DFT results

Pd by GGA-PBE => mean atomic volume 15.5 Å³ per atom; vs expt.: volume = 14.75 Å³/atom (diffraction)
orthorhombic ordered Ge₀.₅Si₀.₅O₂ (No. 65) by SevenNet-l3i5 (machine-learned potential) => mean atomic volume 8.8 Å³ per atom
GaBNAs (P-6m2), +1% biaxial strain in the (0001) plane by PBE+D3(BJ) => mean atomic volume 16.0 Å³ per atom
GaSb, ε_biax = -1% in the (001) plane by GGA-PBE => mean atomic volume 29.9 Å³ per atom
YNi2Si2 (I4/mmm) by PET-OMAD-S (machine-learned potential) => mean atomic volume 14.6 Å³ per atom; vs expt.: volume = 14.97 Å³/atom (diffraction)
zinc-blende ZnS (F-43m), +1.5% uniaxial strain along [001] by GGA-PBEsol => mean atomic volume 19.3 Å³ per atom; vs expt.: unstrained ZnS (F-43m): volume = 19.09 Å³/atom (diffraction)
tetragonal In₂AlAs₃ (No. 119) by PET-OMAD-S (machine-learned potential) => mean atomic volume 26.3 Å³ per atom
rhombohedral LaZn (No. 166) by PET-OMAD-S (machine-learned potential) => mean atomic volume 24.9 Å³ per atom; vs expt.: LaZn (Pm-3m): volume = 26.37 Å³/atom (diffraction)
trigonal AgAuSn₂ (No. 164) by MACE-MPA-0 (machine-learned potential) => mean atomic volume 24.1 Å³ per atom
AlH3 (R-3c), at 20 GPa by revPBE+D3(BJ) => mean atomic volume 5.9 Å³ per atom; vs expt.: AlH3 (Pnnm) at ambient pressure: volume = 9.52 Å³/atom (293 K, diffraction)
AuIn2 (Fm-3m), +2% biaxial strain in the (111) plane by PET-MAD-S 1.6 (machine-learned potential) => mean atomic volume 24.1 Å³ per atom; vs expt.: unstrained AuIn2 (Fm-3m): volume = 22.91 Å³/atom (diffraction)
zinc-blende CuCl (No. 216) by GGA-PBE => mean atomic volume 20.0 Å³ per atom; vs expt.: volume = 19.90 Å³/atom (diffraction)